First-principles data

PET-OMat-S (machine-learned potential) gives orthorhombic ZnCuY (space group Imm2) a volume of 19 Å³ per atom. In experiments on unstrained VTaO5 (Pnma), the volume is 16.19 Å³/atom (diffraction). PET-OMAD-S+D3(BJ) (machine-learned potential) gives orthorhombic VTaO5 (space group Pmn2_1) (+0.8% biaxial strain in the (010) plane) a volume of 13 Å³ per atom. EAM (force field) predicts that tetragonal NiPt2Fe (space group P4/mmm) (+1% uniaxial strain along [001]) has a volume of 13 Å³ per atom. rev-vdW-DF2 gives trigonal Mo2SeTe3 (space group P3m1) (+0.8% uniaxial strain along [0001]) a volume of 24 Å³ per atom. Measurements on H4ScNF4 (Pnma) at ambient pressure find a volume of 10.73 Å³/atom (93 K, diffraction). CHGNet 0.3.0+D3(BJ) (machine-learned potential) gives H4ScNF4 (space group I4/mcm) (at 6 GPa) a volume of 9 Å³ per atom. PET-OMat-S (machine-learned potential) gives monoclinic PtFeGe2 (space group P2_1) (-1.2% biaxial strain in the (001) plane) a volume of 15 Å³ per atom. PBE+D3(BJ) predicts that rhombohedral TaBiCs4Cl12 (space group R-3m) has a volume of 33 Å³ per atom. GFN1-xTB (tight binding) gives trigonal In3P2As (space group P3m1) a volume of 27 Å³ per atom.